First-principles data

Within DFT-HSE06, vysotskite (PdS) [P42/m] is found to have a theoretical widest gap near the Fermi level of 0.860 eV and a theoretical gap between filled and empty levels of 0.860 eV. As measured, it has a band gap of 1.6 eV (approximate, n-type). Li substituting for Ga in wurtzite GaP [P63mc] (1 in 18) was studied in DFT-r2SCAN, where its theoretical widest gap near the Fermi level equals 1.673 eV and its theoretical gap between filled and empty levels equals 0.000 eV. In the lab, GaP (P63mc) shows a band gap of 2.19 eV (nanostructure, film, 10 K, photoluminescence excitation). A lead-for-aluminum substitution (Pb_{Al}) in AlAs3B2 [I-4m2] (1/9 substitution) was studied in DFT-r2SCAN, where its theoretical widest gap near the Fermi level equals 0.405 eV and its theoretical gap between filled and empty levels equals 0.000 eV. Within DD-PBE0, spinel zinc gallium oxide [Fd-3m] is found to have a theoretical widest gap near the Fermi level of 5.227 eV and a theoretical gap between filled and empty levels of 5.227 eV. Al3In2N5 [I-4m2] was studied in TASK, where its theoretical widest gap near the Fermi level equals 2.531 eV and its theoretical gap between filled and empty levels equals 2.531 eV. A neutral vacant selenium site (Va_{Se}) (site 3 of 5) in Pt2SSe5Sn [P3m1] (36-atom supercell) was studied in HISS+SOC, where its theoretical widest gap near the Fermi level equals 0.819 eV and its theoretical gap between filled and empty levels equals 0.819 eV. A selenium-for-chlorine substitution (Se_{Cl}) in As2Cl2Hg3 [P-1] (1/10 substitution) was studied in HSE06+D3(BJ), where its theoretical widest gap near the Fermi level equals 0.791 eV and its theoretical gap between filled and empty levels equals 0.000 eV. Within DD-RSH-CAM, a rubidium-for-cesium substitution (Rb_{Cs}) (next to 2 Br, 3 Cl and 1 H) in BrCl2Cs4H [P2/m] (1/16 substitution) is found to have a theoretical widest gap near the Fermi level of 6.193 eV and a theoretical gap between filled and empty levels of 6.193 eV. lithium monophosphide (LiP) [P2_1/c] was studied in r2SCAN+D3(BJ), where its theoretical widest gap near the Fermi level equals 1.101 eV and its theoretical gap between filled and empty levels equals 1.101 eV. Mg2O7Zn5 [R-3m] was studied in DFT-HSE06, where its theoretical widest gap near the Fermi level equals 3.478 eV and its theoretical gap between filled and empty levels equals 3.478 eV. Within DFT-HSE06, a neutral phosphorus-on-aluminum antisite (P_{Al}) in AlAs3Ga3P [Pmm2] (32-atom supercell) is found to have a theoretical widest gap near the Fermi level of 0.685 eV and a theoretical gap between filled and empty levels of 0.685 eV. Within DFT-HSE06, AlMnSi [Pnma] is found to have a theoretical widest gap near the Fermi level of 1.924 eV and a theoretical gap between filled and empty levels of 1.924 eV.